We ran DFT-PBEsol on BaPd2P2 (space group P4/mmm) (remark: without LO-TO splitting) and found that its highest phonon wavenumber at q = 0 (without LO–TO splitting) is 325 1/cm. When Pb2HfZrO6 (space group P4mm) (-0.8% biaxial strain in the (110) plane) is calculated with HSE06@PBE, the calculated energy gap is 3.25 eV. When alpha-PbO2-type SnO2 is calculated with DFT-r2SCAN, the atomic volume is 11.9 Å³/atom. Experimentally, SnO2 (P42/mnm) has a volume of 11.91 Å³/atom (diffraction). We ran revPBE on ZrTa2C3 (space group C2/m) and found that its average DOS within approximately ±0.4 eV of the Fermi level is 0.286 states/eV per atom. When YScIn2O6 (space group R3) is calculated with MACE-MPA-0 (machine-learned potential), the C44 is 61.25 GPa, the Hill-averaged Poisson ratio is 0.321, the isotropic aggregate V_P is 6.396 km s⁻¹, the isotropic aggregate V_S is 3.284 km s⁻¹ and the Debye temperature Θ_D from the average sound velocity is 461.5 K. We ran DFT (LDA) on cubic PbTiO3 (space group Pm-3m) (started as Pmmm) (remark: doubtful: it includes the strain energy of another functional's geometry) and found that its total energy with respect to the Pm-3m structure is 0.04 meV per atom. When delafossite CuInO2 (space group R-3m) is calculated with DFT-r2SCAN, the atomic volume is 13.8 Å³/atom. In experiments on it, the volume is 13.60 Å³/atom (diffraction). When MnCdTe2 (space group R3m) (at 1 GPa) is calculated with DFT-PBEsol (remark: not the ground state), the volumetric change is -2.205 %. When K4BiAsO5 (space group Amm2) is calculated with rev-vdW-DF2, the atomic volume is 21.4 Å³/atom. We ran DFT-PBE on KNaNiF4 (space group Fmm2) (at 5 GPa) and found that its largest on-site spin moment is 1.560 Bohr magnetons. When HfPb4Ge5 (space group I-4) is calculated with DFT-PBEsol, the enthalpy of formation is 0.36 eV/atom. We ran revPBE on SnMo2ReS8 (space group P-6m2) and found that its average DOS within approximately ±0.4 eV of the Fermi level is 0.258 states/eV per atom, its degree of spin polarisation around E_F is 11.81 % and its largest on-site spin moment is 0.345 Bohr magnetons. When thortveitite-type In2Ge2O7 (space group C2/m) (+1% uniaxial strain along [001]) is calculated with PET-OMat-S (machine-learned potential), the frequency of the lowest Γ-point optical mode (negative values denote imaginary frequencies) is -34.21 1/cm. We ran DFT-PBEsol on ordered SnHf0.5Ti0.5O3 (space group Fm-3m) and found that its atomic volume is 12.8 Å³/atom. When a 2D form of Nb3Br8 is calculated with DFT (LDA), the workfunction is 4.53 eV. When ordered VWS0.5Se3.5 (space group P3m1) is calculated with DFT-PBE (remark: doubtful: it includes the strain energy of another functional's geometry), the enthalpy of formation is -0.65 eV/atom. We ran HSE06@PBE on a 2D form of Bi2SeTe2 (remark: doubtful) and found that its electron affinity χ is 4.71 eV. We ran DFT-PBE on Al3PAsSb (space group P3m1) (at 8 GPa) and found that its calculated smallest valence-to-conduction band gap at the same k-point is 0.807 eV. When KAlHf2O6 (space group P4/mmm) is calculated with PBE0, the calculated energy gap is 1.94 eV. We ran MACE-MPA-0 (machine-learned potential) on Sr6CN2Te (space group P4/mmm) (at 4 GPa) and found that its atomic volume is 24.3 Å³/atom. When CdSnO3 (space group R32) is calculated with DFT-r2SCAN, the theoretical density is 7.132 g/cm3, the nearest-neighbor distance averaged over all atoms is 2.112 Å, the lattice constant a is 5.586 Å, the c-axis length is 14.43 Å and the mean bond length between the Cd site and its 6 nearest neighbours is 2.341 Å. As measured, CdSnO3 (perovskite type, Pnma) has a density of 7.615 g/cm³ (X-ray cell volume). When ordered WS1.5Se0.5 (space group P-6m2) (P-6m2 order with 15% unlike pairs) is calculated with PBE+D3(BJ), the calculated energy gap is 0.90 eV. When 3C-Ag is calculated with DFT-PBEsol, the C44 is 53.59 GPa. Measurements on it find a C44 of 46.12 GPa (single crystal, 293 K, adiabatic). When TiMnGa2 (space group Cmmm) (+2.25% biaxial strain in the (001) plane) is calculated with DFT-PBE, the total magnetic moment per atom is 0.58 μB per atom.